Simulation summary

compound	symmetry	system	experiment	functional	remark	result
Sr4Au3Sb	I4/mmm	-	-	DFT-r2SCAN	-	stiffness matrix element C33 72.19 GPa; stiffness matrix element C44 18.53 GPa; isotropic Poisson ratio (VRH) 0.294; polycrystalline P-wave velocity 3.006 km s⁻¹; transverse elastic wave velocity in the polycrystal 1.624 km s⁻¹; ΘD (elastic) 175.3 K
TiCo2Ge	Pm-3m	-	TiCo2Ge (Fm-3m): formation enthalpy -237 kJ/mol (give or take 0.039, at 298 K, by direct synthesis calorimetry)	DFT-r2SCAN	-	E_f -0.33 eV per atom
La2NiHfO6	R-3	-	-	DFT-HSE06	not the ground state	calculated E_gap 5.10 eV
Pb3HgZn3S7	R3m	-	-	DFT-HSE06	-	E_f -0.52 eV per atom
Ba2BiTaO6	C2/m	-	-	MACE-MPA-0 (machine-learned potential)	-	average volume per atom 16.3 A^3/atom
AgPtAu6	I4/mmm	-	-	EAM (force field)	-	average volume per atom 16.6 A^3/atom
Cr3Fe3Ge2	R32	-	-	PET-OMat-S (machine-learned potential)	-	K0 168 GPa
BaLa2O4	Cmcm	-	-	PBEsol+D3	-	calculated E_gap 2.55 eV
Ni9AlSn2	P4/mmm	-	-	MACE-MPA-0 (machine-learned potential)	-	stiffness matrix element C44 105.2 GPa; isotropic Poisson ratio (VRH) 0.297; polycrystalline P-wave velocity 5.584 km s⁻¹; transverse elastic wave velocity in the polycrystal 3.000 km s⁻¹; ΘD (elastic) 431.2 K
Sn3Br4I2	P-3m1	+2% biaxial strain in the (0001) plane, other dimensions held	-	MGGAC	-	calculated Eg^dir 2.458 eV
CsBi4Te6 (cesium bismuth telluride)	C2/m	+1% biaxial strain in the (100) plane	unstrained CsBi4Te6 (C2/m): volume 36.49 Å³/atom (293 K, diffraction)	DFT-HSE06	-	average volume per atom 38.4 A^3/atom
Mo2NiPt	Pmm2	at 6 GPa	-	DFT-PBEsol	-	calculated E_gap 0.00 eV
TaIrCo4	F-43m	-1.5% biaxial strain in the (001) plane	-	DFT-HSE06	-	electronic density of states near the Fermi level (within about 0.2 eV) 0.363 states/eV per atom; spin polarization ratio near the Fermi energy -69.91 %; largest local magnetic moment (spin contribution) 2.084 Bohr magnetons
ScCuO3	Pbcm	-	-	MACE-MPA-0 (machine-learned potential)	without LO-TO splitting	highest Γ-point phonon frequency 667 1/cm
Ba2PtNiO6	Fm-3m	-	-	mBEEF	doubtful: it includes the strain energy of another functional's geometry	E_f -1.72 eV per atom
GaAl2PAs2	Imm2	-2% biaxial strain in the (100) plane	-	PBEsol+SOC	-	calculated E_gap 1.01 eV
Ba4TaNbO9	P3c1	-	-	WC	-	calculated E_gap 3.47 eV
LiSiNO	Pmmn	-	-	MACE-MPA-0 (machine-learned potential)	-	E_f -1.66 eV per atom
Cr2S2ClI	Pmm2	-	-	rev-vdW-DF2	-	average volume per atom 22.5 A^3/atom
Tl2InBi3	P4/mmm	-	-	DFT-PBEsol	-	E_f 0.03 eV per atom
CdZrF6	P-31c	-	-	SevenNet-l3i5 (machine-learned potential)	-	GH 16.56 GPa; Young's modulus (Voigt–Reuss–Hill average) 35.33 GPa; stiffness matrix element C11 23.55 GPa; stiffness matrix element C12 0.72 GPa; stiffness matrix element C13 9.64 GPa; stiffness matrix element C33 49.63 GPa
CH3SiNO	Pnma	at 2 GPa	-	G0W0+BSE	-	binding energy of the lowest zero-momentum exciton 2.143 eV; lowest dipole-allowed exciton energy 7.008 eV; index of refraction at 589 nm (excitons included) 1.670
Li3In2	R-3m	-0.5% biaxial strain in the (0001) plane	unstrained Li3In2 (R-3m): volume 19.18 Å³/atom (diffraction)	PET-OMat-S (machine-learned potential)	-	average volume per atom 18.9 A^3/atom
NbPt2Co	P4/mmm	-	-	DFT-PBEsol	-	density 15.85 g/cm³; average nearest-neighbor distance 2.696 angstrom; a-axis lattice constant 3.813 angstrom; length of lattice vector c 3.905 angstrom; average nearest-neighbor distance at the 12-coordinate Pt site 2.718 angstrom